Computed values

LiZrIrSn (space group F-43m) by DFT-PBEsol => static dielectric constant 28
Ca1 O6 Ti1 Y2 (space group R3, #146) by DFT-PBEsol => static dielectric constant 19
Al4 S1 Se5 (space group P1, #1) by DFT-PBEsol => static dielectric constant 10
Mg2SeTe (space group I-42d), +2.4% biaxial strain in the (001) plane, other dimensions held by DFT-PBEsol => static dielectric constant 8
Ba1 H1 Mg1 P1 (space group P6_3mc, #186) by DFT-PBEsol => static dielectric constant 13
Ca2 Ga1 Nb1 O6 (space group I4/m, #87) by DFT-PBEsol => static dielectric constant 44
Au1 O2 Sb1 (space group P2_1/m, #11) by DFT (r2SCAN) => static dielectric constant 23
zinc aluminate spinel, -3% (110) biaxial strain by DFT-PBEsol => static dielectric constant 8 [measured: unstrained ZnAl2O4 (spinel, Fd-3m): static permittivity 8.71 (ceramic, microwave frequency, spark plasma sintered)]
Al1 Ga1 O4 Zn1 (space group Imma, #74) by DFT (r2SCAN) => static dielectric constant 10
Be3HgS4 (space group P-43m) by DFT-PBEsol => static dielectric constant 10
La2 Na1 O6 Ta1 (space group P2_1/c, #14) by DFT (r2SCAN) => static dielectric constant 26
Be1 Ca3 O4 (space group I-42m, #121) by r2SCAN+D3(BJ) => static dielectric constant 14
Cs2 I4 Se1 (space group I4/mmm, #139), +3% (001) biaxial strain by DFT (r2SCAN) => static dielectric constant 7
2H delafossite copper aluminum oxide, -2.4% (11-20) biaxial strain by r2SCAN+D3(BJ)-ATM => static dielectric constant 9 [measured: unstrained CuAlO2 (R-3m): static permittivity 5.5 (single crystal, along c, polarized infrared reflectance)]
Ag2 S3 Sc2 Se1 (space group C2, #5), +1% (001) biaxial strain by DFT (r2SCAN) => static dielectric constant 9
Mg2HfTiO6 (space group R3), +0.75% uniaxial strain along [0001] by DFT (r2SCAN) => static dielectric constant 21
Cs2 Ge1 Hg1 Se4 (space group I-42m, #121), uniaxial strain ε = -2.4% along [110] by DFT (r2SCAN) => static dielectric constant 10
Mg3 Nb2 O8 (space group R-3m, #166) by DFT (r2SCAN) => static dielectric constant 8
C2 Li1 Lu1 O6 (space group R-3, #148), uniaxial strain ε = +1.6% along [0001] by DFT-PBEsol => static dielectric constant 12
Bi7 O12 Sb1 (space group P1, #1) by DFT-PBEsol => static dielectric constant 30
SnO2 (space group Pnma), on the lattice of TiO2 by DFT-PBEsol => static dielectric constant 9 [measured: unstrained SnO2 (cassiterite, P42/mnm): static permittivity 14 (natural mineral, dielectric-liquid separation method)]
Cs3KAu2P2 (space group Pm) by DFT (r2SCAN) (remark: doubtful) => static dielectric constant 14
Li1 Ni1 Pb1 Sc1 (space group F-43m, #216) by DFT (r2SCAN) (remark: doubtful) => static dielectric constant 31
C4 Cu1 Ga1 N4 (space group P-43m, #215) by DFT (r2SCAN) => static dielectric constant 3
Cd1 Mg4 S6 Zn1 (space group C2/m, #12) by DFT-PBEsol => static dielectric constant 24
AlNbO4 (space group F-43m), at 8 GPa by DFT (LDA) => static dielectric constant 4 [measured: AlNbO4 (C2/m) at ambient pressure: static permittivity 12 (ceramic, microwave frequency)]
hexagonal lanthanum oxide (space group P-3m1, #164), uniaxial strain ε = -1.5% along [11-20] by DFT (r2SCAN) => static dielectric constant 26 [measured: unstrained La2O3 (P-3m1): static permittivity 30 (approximate)]
Mg4TeSe3 (space group P63mc) by DFT-PBEsol => static dielectric constant 8
Ag1 O2 Y1 (space group P6_3/mmc, #194) by DFT-PBEsol => static dielectric constant 11
Ag1 Br6 Ca2 Li1 (space group R3, #146) by DFT (r2SCAN) => static dielectric constant 9
N2 Sr1 Ti1 (space group I-42d, #122) by DFT (r2SCAN) => static dielectric constant 17
CuPF6 (space group Fm-3m) by DFT-PBEsol (remark: doubtful) => static dielectric constant 6